First-principles data

compound; symmetry; functional; result; measured
SrZnSi; P63/mmc; PBEsol; volume 23.1 Å^3/atom; -
Os2TbSiC; No. 63; r2SCAN; ΔEf -0.61 eV/atom; -
ReRbO4; No. 160; r2SCAN; volume 22.2 Å^3/atom; -
WNi2ZnO6; No. 146; r2SCAN; volume 10.3 Å^3/atom; -
Sn2Pd; No. 225; r2SCAN, from the optical spectrum; ħω_p (Drude) 6.67 eV; -
BiGeVO6; P312; r2SCAN+rVV10; volume 11.8 Å^3/atom; -
ordered K0.5Na0.5SbS2; No. 1; r2SCAN; net spin moment 0.00 μB/atom; -
ThCs2I6; No. 225; HSE06; theoretical bandgap energy 3.83 eV; -
Cs2PuCl6; P-3m1; r2SCAN+rVV10; "maximum atomic magnetic moment μ_max 3.85 μ_B; spontaneous magnetization 0.16 T; min(E_non-FM) − EFM 1 meV per magnetic atom"; -
SnTl2Ca; No. 123; r2SCAN, for the best-conducting or the mean polarisation; ħω_p of the lowest plasmon (most conductive polarisation or polarisation average) 11.21 eV; -
NaBe2BO3F2; No. 37; r2SCAN+rVV10; volume 14.1 Å^3/atom; NaBe2BO3F2 (C2): volume 10.66 Å³/atom (diffraction)
Ni2BaS2; No. 139; r2SCAN, for the best-conducting or the mean polarisation; ħω_p of the lowest plasmon (most conductive polarisation or polarisation average) 13.11 eV; -
CdNa4P2; No. 166; r2SCAN+rVV10 with independent particles and HSE06's gap; "independent-particle electronic dielectric constant 5.82; spread in the absorption edge across light polarizations 0.29 eV; α at λ = 589 nm 2.16 per μm"; -
La4NpS5; I4/m; r2SCAN; "maximum atomic magnetic moment μ_max 3.73 μ_B; spontaneous magnetization 0.00 T; magnitude of the spin polarisation of the Fermi-level density of states 0.0 %; min(E_non-FM) − EFM -19 meV per magnetic atom"; -
Li2SeI6; No. 12; r2SCAN+rVV10; volume 36.2 Å^3/atom; -
ZnCuPS4; No. 82; HSE06; volume 19.3 Å^3/atom; -